DFT results

Q: What does r2SCAN meta-GGA give for a (210) slab of GaNb6Ta (Pm-3)?
A: The surface energy γ is 2.4 J m-2.

Q: What does r2SCAN meta-GGA give for Bi2O6Zn (P42/mnm)?
A: The cell volume per atom is 13 Å3/atom.

Q: What does r2SCAN+U give for Ruddlesden-Popper Fe2O7Sr3 (remark: the magnetic order is undecided)?
A: The highest magnetic moment on any atom is 3.48 μ_B, the saturation magnetisation μ_0M_s is 0.62 T, the magnitude of the spin polarization at the Fermi level is 100 % and the min(E_non-FM) − EFM is 1 meV per magnetic atom.
Experiment gives it an ordered moment of 3.58 μB (for Fe, give or take 0.11, the in-plane moment of an elliptical helix, smaller along c, at 10 K, by neutron diffraction, on a single crystal).

Q: What does r2SCAN meta-GGA give for σ-Nb2Pt?
A: The D_calc is 12.41 g/cm^3, the ΔE vs. competing phases is 4 meV per atom, the crystal binding energy relative to isolated atoms is 6.72 eV atom⁻¹ and the density of states at the Fermi level is 0.93 per eV per atom.

Q: What does r2SCAN meta-GGA give for a (100) slab of NSc3Si (P4/mbm)?
A: The work function Φ is 2.7 eV.

Task: estimate the r2SCAN+U result for a (110) slab of inverse trirutile Mn2O6Te (P42/mnm).
Answer: ΔE_ads of OH -0.14 eV

Q: What does r2SCAN meta-GGA give for Ag2C3S3 (P-1)?
A: The shear modulus is 12 GPa and the Young's modulus E is 32 GPa.

Q: What does derived from HSE06, and from the study of doping limits (r2SCAN, against HSE06's band edges) give for As2Cu9S12Sb (I-42m)?
A: The energy span from the hole-doping limit to the electron-doping limit is 1.77 eV.

Task: estimate the G₀W₀@r2SCAN (with r2SCAN's spin-orbit coupling added) result for Pb3GeO5 (P21).
Answer: computed lowest direct G₀W₀ quasiparticle gap including SOC 3.62 eV and computed offset of the smallest direct gap above the band gap in G0W0 with SOC 0.03 eV

Task: estimate the r2SCAN meta-GGA result for InGeSe3 (P-31m).
Answer: D_calc 5.24 g/cm^3, ΔE vs. competing phases -31 meV per atom and crystal binding energy relative to isolated atoms 3.29 eV atom⁻¹

Task: estimate the r2SCAN, against HSE06's band edges result for Cu_i in calcite-type gallium borate.
Answer: position of the defect's donor level below E_CBM 1.58 eV, depth of the deepest CTL from the closest band edge 1.98 eV and acceptor ionization energy 5.44 eV

Task: estimate the r2SCAN+rVV10 result for Hg4MgTe5 (Cmc21).
Answer: cell volume per atom 34 Å3/atom

Q: What does r2SCAN meta-GGA give for IrSi16Y15 (Cmm2)?
A: The enthalpy of formation is -0.8 eV atom⁻¹.

Q: What does r2SCAN meta-GGA give for a (010) slab of double perovskite lanthanum magnesium titanate?
A: The E_vac − E_VBM is 6.0 eV.

Q: What does r2SCAN meta-GGA give for Ga4Sr3 (Immm)?
A: The cell volume per atom is 29 Å3/atom.

Task: estimate the r2SCAN+rVV10 result for CuIn3Sb2Te2 (Cmm2).
Answer: enthalpy of formation -0.2 eV atom⁻¹

Q: What does the study of doping limits (r2SCAN+rVV10, against HSE06's band edges) give for BaAs2Se4 (P21/c)?
A: The EC − EF at the n-type doping limit is 0.71 eV, the EF − EV at the p-type doping limit is 0.19 eV and the doping limit (lesser of n-type and p-type) is 0.19 eV.

Task: estimate the r2SCAN meta-GGA result for NpNi2 (Fd-3m).
Answer: cell volume per atom 15 Å3/atom
Experimentally, it has a volume of 14.90 Å³/atom (diffraction).

Q: What does the study of doping limits (r2SCAN, against HSE06's band edges) give for La2O4Zn (P42/ncm)?
A: The EF − EV at the p-type doping limit is -0.21 eV.

Q: What does HSE06 hybrid DFT give for beta-zinc diphosphide?
A: The computed energy band gap is 1.4 eV.
In the lab, ZnP2 (P21/c) shows a band gap of 1.6 eV (beta, monoclinic, exciton optical spectroscopy).

Task: estimate the r2SCAN meta-GGA result for Mg7MoO16 (P1) (remark: the magnetic order is undecided).
Answer: highest magnetic moment on any atom 0.68 μ_B, saturation magnetisation μ_0M_s 0.10 T and min(E_non-FM) − EFM -1 meV per magnetic atom

Task: estimate the the study of a defect in HSE06 (with r2SCAN's lattice and size correction) result for Rh on Ti's site in Sc2Ti2O7 (C2/m).
Answer: donor level below the CBM (HSE06) 3.39 eV, HSE06 defect acceptor level above the VBM 2.97 eV and deepest defect level from the nearest band edge (HSE06) 2.55 eV

Q: What does PET-MAD, by classical dynamics at 300 K give for N4Sc3Ta (Cmmm) (temperature: 1600)?
A: The linear thermal expansivity at 300 K by molecular dynamics using a universal machine-learned force field is 9.0 10⁻⁶/K.

Q: What does r2SCAN meta-GGA give for a (0001) slab of B2O6SnZn (R-3)?
A: The Ead (intact H2, r2SCAN) is -0.18 eV.

Q: What does r2SCAN, against HSE06's band edges give for Si_V in scheelite-type yttrium orthovanadate?
A: The depth of the deepest CTL from the closest band edge is 1.29 eV and the acceptor transition level of the dopant relative to the valence-band maximum is 1.29 eV.

Q: What does DFT (PBEsol) give for Ga8Pd16TlZr7 (Fm-3m)?
A: The D_calc is 9.94 g/cm^3, the ΔE vs. competing phases is 90 meV per atom and the density of states at the Fermi level is 0.63 per eV per atom.

Q: What does r2SCAN meta-GGA give for Ti5AgSn3 (P63/mcm) (remark: the magnetic order is undecided)?
A: The net magnetic moment μ is 0.2 Bohr magnetons per atom.

Task: estimate the r2SCAN meta-GGA result for Ca2OsSi2 (C2/m).
Answer: enthalpy of formation -0.5 eV atom⁻¹

Task: estimate the r2SCAN meta-GGA result for HZr36 (P3m1) (ISPIN = 1).
Answer: cell volume per atom 23 Å3/atom

Q: What does an optimally tuned hybrid with spin-orbit coupling give for AgH7C5O2 (P21/c)?
A: The computed energy band gap is 5.3 eV.

Q: What does r2SCAN meta-GGA give for a (101) slab of Ga3GdGeNi (I4mm)?
A: The surface energy γ is 1.0 J m-2.

Q: What does r2SCAN meta-GGA give for Hf5N4 (I4/m) (no spin)?
A: The cell volume per atom is 13 Å3/atom.